KIrS$_2$ in R-3m | HSE06 | computed smallest valence-to-conduction band separation at the same k-point: 2.50 eV | computed band gap with SOC: 2.35 eV
Ca$_4$MgSi$_2$N$_6$ in Fddd | r2SCAN | computed smallest valence-to-conduction band separation at the same k-point: 3.39 eV
Be2SiO4 in R-3 | r2SCAN | computed smallest valence-to-conduction band separation at the same k-point: 6.77 eV [experiment: band gap 8.5 eV (single crystal, 300 K, estimate from VUV reflection and luminescence excitation spectra)]
Cs$_2$AgCuO$_2$ in C2/m | r²SCAN+rVV10 | computed smallest valence-to-conduction band separation at the same k-point: 1.37 eV
tellurium dioxide in I4$_1$/a | r²SCAN+rVV10 | computed smallest valence-to-conduction band separation at the same k-point: 3.21 eV [experiment: TeO2 (alpha-TeO2 (paratellurite), P41212): smallest direct gap 3.79 eV (powder, diffuse reflectance spectroscopy)]
ordered BiBr$_{1.5}$Cl$_{1.5}$ in P3 | HSE06 | computed smallest valence-to-conduction band separation at the same k-point: 4.21 eV
CsPdCl$_3$ in Ibam | HSE06 | computed smallest valence-to-conduction band separation at the same k-point: 3.07 eV
cubic K$_2$Sn$_2$O$_3$ | r2SCAN | computed smallest valence-to-conduction band separation at the same k-point: 1.54 eV
InCl3 in C2/m | HSE06 | computed smallest valence-to-conduction band separation at the same k-point: 4.81 eV
beta-trilithium phosphate | HSE06 | computed smallest valence-to-conduction band separation at the same k-point: 8.13 eV [experiment: Li3PO4 (γ, Pnma): band gap 8.0 eV (single crystal)]
Rb$_2$LiAlF$_6$ in R-3m | HSE06 | computed smallest valence-to-conduction band separation at the same k-point: 9.70 eV
KLaTe$_2$ in R-3m | HSE06 | computed smallest valence-to-conduction band separation at the same k-point: 2.85 eV
CaZn$_2$As$_2$ in P-3m1 | HSE06 | computed smallest valence-to-conduction band separation at the same k-point: 1.29 eV
Pb$_3$SnSe$_3$Br$_2$ in P3m1 | HSE06 | computed smallest valence-to-conduction band separation at the same k-point: 1.12 eV
sodamide in Cmcm | r²SCAN+D3 | computed smallest valence-to-conduction band separation at the same k-point: 3.38 eV
Ba3SbI3 in Pm-3m | HSE06 | computed smallest valence-to-conduction band separation at the same k-point: 1.39 eV
TlFeSe2 in Fdd2 | HSE06 | computed smallest valence-to-conduction band separation at the same k-point: 1.73 eV
lithium aluminum telluride in Pna2$_1$ | HSE06 | computed smallest valence-to-conduction band separation at the same k-point: 3.29 eV | computed band gap with SOC: 2.86 eV
NBT in Pc | HSE06 | computed smallest valence-to-conduction band separation at the same k-point: 3.84 eV | computed band gap with SOC: 3.69 eV [experiment: Bi0.5Na0.5TiO3 (rhombohedral perovskite, R3c): band gap 3.3 eV]
LiGaSi$_2$N$_4$ in Pmn2$_1$ | HSE06 | computed smallest valence-to-conduction band separation at the same k-point: 5.23 eV
InSnBr3 in Cmcm | HSE06 | computed smallest valence-to-conduction band separation at the same k-point: 2.36 eV
vanadium dioxyfluoride in Pna2$_1$ | r²SCAN+rVV10 | computed smallest valence-to-conduction band separation at the same k-point: 1.89 eV
LaIn$_3$O$_6$ in R3 | HSE06 | computed smallest valence-to-conduction band separation at the same k-point: 3.47 eV | theoretical density: 7.05 g/cm3 | formation energy with respect to competing phases: 58 meV atom⁻¹
Ga$_2$OF$_2$ in C2/c | HSE06 | computed smallest valence-to-conduction band separation at the same k-point: 5.63 eV